DFT results

| compound | symmetry | case | theory | remark | result | lab value |
|---|---|---|---|---|---|---|
| Mg6Zn2BN | P4/mmm | - | MACE-MPA-0 (machine-learned potential) | - | VRH shear modulus G 30.16 GPa; E_VRH 76.53 GPa; single-crystal elastic constant C11 114.4 GPa; single-crystal elastic constant C12 22.97 GPa; single-crystal elastic constant C13 24.90 GPa; single-crystal elastic constant C33 122.7 GPa | - |
| sodium lanthanum zirconium oxide (NaLaZr2O6) | P4/mmm | - | revTPSS | doubtful: it includes the strain energy of another functional's geometry | formation energy -3.2 eV atom⁻¹ | - |
| alpha-silicon nitride | P31c | under biaxial strain of -2.4% in the (10-10) plane, other dimensions fixed | MACE-MPA-0 (machine-learned potential) | - | total energy per atom referenced to zero strain 22.25 meV per atom; average in-plane stress (tensile positive) -14.63 GPa | - |
| α-CsPbI3 | Pm-3m | - | AM05 | - | bulk elastic modulus 16 GPa | CsPbI3 (orthorhombic Pnma): bulk modulus = 27.7 GPa (298 K, synchrotron XRD) |
| Cu2SeCl2 | Pmmm | - | rev-vdW-DF2 | - | mean density of states in a window of roughly ±0.2 eV centred on E_F 0.789 states/eV per atom | - |
| ordered Ga0.5Al0.5BAs2 | Pmm2 | - | DFT-PBE | - | volume per atom 19 Å³ per atom | - |
| ordered Hf0.5Ti0.5O2 | Cm | - | rSCAN | - | calculated minimum direct band gap 3.575 eV | - |
| SnSb2S2Te2 | - | freestanding sheet, +1% in-plane biaxial strain | r2SCAN+rVV10 | doubtful | conduction band minimum below the vacuum level 4.2 eV | - |
| α-cesium tin triiodide | - | - | DFT-PBE | - | formation energy -1.1 eV atom⁻¹ | - |
| cadmium mercury zinc sulfide (CdHgZnS3) | Imm2 | - | Stillinger-Weber (force field) | - | volume per atom 23 Å³ per atom | - |
| cubic perovskite TiSnO3 | - | - | PBE+U | - | calculated energy gap 1.5 eV | TiSnO3 (R-3): band gap = 1.82 eV (powder, diffuse reflectance) |
| indium gallium aluminum phosphide (In3Ga2AlP6) | Cm | (001) in-plane biaxial strain of +1.5% | DFT (LDA) | - | maximum first-shell Al–neighbour separation r_max 2.431 Å; lattice strain perpendicular to the (001) planes -1.453 % | - |